Simulation summary

Q: What does DFT (LDA) give for ordered Mg0.25Zn0.75O (Cm, #8) ((100)-plane biaxial strain: +1.2%)?
A: The calculated band gap is 1.29 eV.
In the lab, Mg0.25Zn0.75O (alloy, P63mc) shows a band gap of 3.83 eV (film, optical absorption).

Task: estimate the SCAN result for HfTa3C2N2 (P3m1).
Answer: calculated band gap 0.00 eV

Q: What does DFT (r2SCAN) give for TaNbO5 (Pmc2_1, #26) ((001)-plane biaxial strain: -2.25%)?
A: The calculated band gap is 3.28 eV.

Q: What does PBE+D3 give for CsCu2I3 (Cmcm, #63)?
A: The calculated band gap is 1.87 eV.

Q: What does HSE06@PBE give for NaAgTaNbO6 (R3)?
A: The calculated band gap is 4.76 eV.

Task: estimate the GW (G₀W₀@LDA) result for CdI2-type SnSe2.
Answer: calculated band gap 0.78 eV
Experiment gives it a band gap of 1.0 eV.

Q: What does MS2 give for HfZrNbN3 (Imm2)?
A: The calculated band gap is 0.00 eV.

Q: What does PW91 give for AgCuPt (P3m1)?
A: The calculated band gap is 0.00 eV.

Task: estimate the GW (G₀W₀@PBE) result for cubic BaTiO3 (Pm-3m, #221).
Answer: calculated band gap 3.04 eV
Experiment gives BaTiO3 (Pm-3m) a band gap of 3.41 eV (thermal gap from high-temperature equilibrium conductivity (above 600 C), conductivity minimum vs PO2).

Task: estimate the DFT (r2SCAN) result for TaRu3 (Pm-3m, #221) (+1.5% [110] uniaxial strain, lateral dimensions fixed).
Answer: calculated band gap 0.00 eV

Task: estimate the PBE0@PBE result for ordered GaTe0.5Se0.5 (P3m1, #156).
Answer: calculated band gap 1.35 eV
When GaTe0.5Se0.5 (alloy, monoclinic, C2/m) is measured, the band gap is 1.8 eV (nanostructure, photoluminescence).

Q: What does DFT (PBEsol) give for La2ScYO6 (P21/c)?
A: The calculated band gap is 4.15 eV.